Simulation summary

According to r2SCAN, a (110)-oriented cubic CoGaSn surface (F-43m) (spin polarisation off) has a surface energy of 1.2 J/m². At the r2SCAN level, monoclinic Hf3PdGe3 (C2/m) shows a bulk modulus of 151 GPa. At the HSE06 level, monoclinic Ge26Te3Se (Pm) shows a calculated least direct gap of 0.09 eV. As measured, AgCrP2S6 (P2/c) has an optical gap of 1.32 eV (300 K, absorption onset from transmission and reflection). At the HSE06 level, monoclinic AgCrP2S6 (P2/c) shows a calculated band gap of 2.2 eV. At the r2SCAN+rVV10 level, KAlTi2N4 (R-3m) shows a calculated band gap of 1.5 eV. According to r2SCAN, tetragonal Sr23O22(O2)2 (P4/mmm) has a bulk modulus of 84 GPa. In experiments on Al0.8In0.2N (alloy, P63mc), the electronic permittivity is 4.8 (film, along c, 300 K, spectroscopic ellipsometry). According to r2SCAN, InAl4N5 (P21) has an electronic permittivity by r2SCAN of 4.70. At the r2SCAN level, hexagonal Ta4Ga2C3 (P6_3/mmc) shows a density of 12.25 g/cm³, an energy above competing phases of -7 meV/atom, a cohesive energy of 7.30 eV/atom and a states at Fermi level of 0.11 per eV per atom. According to r2SCAN, hexagonal Cu3Ta7O19 (P6_3/m) has a calculated band gap of 1.4 eV. At the r2SCAN level, tetragonal NbWC (P4/nmm) shows a net moment of 0.0 μB per atom. When GaN (P63mc) is measured, the volume is 11.52 Å³/atom (diffraction). At the HSE06 level, tetragonal GaN (P4_2/mnm) shows a volume of 12 Å³ per atom. According to r2SCAN, Mg2Zn(CN2)3 (R-3c) has an energy of formation of -0.5 eV per atom. According to r2SCAN+rVV10, hexagonal Cs2PtGe3 (P6_3/mcm) (spin polarisation off) has a volume of 32 Å³ per atom. At the r2SCAN level, orthorhombic MgIrGe (Pnma) shows a bulk modulus of 144 GPa. According to G0W0 from r2SCAN, brannerite-type MgV2O6 has a calculated excess of the least direct gap over the band gap by G0W0, before the exciton of 0.02 eV. At the r2SCAN+U level, a (11-2)-oriented monoclinic Ni9Rh2O12 surface (C2/m) shows a surface energy of 1.7 J/m².